Calculated properties

[PET-OMat-S (machine-learned potential)] NiAu5Pd2 in C222, #21: volume = 16.4 Å^3/atom
[GGA-PBEsol] CrTaAs2 in P-3m1, #164: incompressibility = 137 GPa
[optB88-vdW] ZnCdAl2Br8 in P1 (remark: doubtful: it includes the strain energy of another functional's geometry): E_f = -1.26 eV/atom
[LAK] Mo7Ag in P4/mmm, #123: N(E) within ~0.2 eV of EF = 0.792 states/eV per atom
[HISS] Ni2VPO7 in Cm, #8 (remark: without LO-TO splitting): highest Γ-point phonon frequency = 1132 cm⁻¹
[DFT-LDA] Sb2Al3As5 in I-4m2, #119, P = 3 GPa: lowest zone-center optical phonon frequency (negative if imaginary) = -31.77 cm⁻¹
[HSE12s] PdGe in P213, at 10 GPa: volume = 14.6 Å^3/atom [lab value: PdGe (Pnma) at ambient pressure: volume = 15.75 Å³/atom (diffraction)]
[r2SCAN+D3(BJ)-ATM] Mg2GeSiN4 in I-4, #82: total (electronic + ionic) dielectric constant = 8.5